First-principles data

hexagonal GaP [P6_3/mmc] / PBEsol / V/N: 16.6 Å³ per atom [measured: GaP (F-43m): volume = 20.24 Å³/atom (diffraction)]
CoNiC2O6 [R-3] / PBE / average electron effective mass: 3.13 m0
trigonal Fe3PdPtNi [P3m1] / EAM (force field) / V/N: 12.1 Å³ per atom
orthorhombic LiAuO [Fddd], uniaxial [100] strain of -0.75% / HSE06@PBE / calculated band gap Eg: 1.39 eV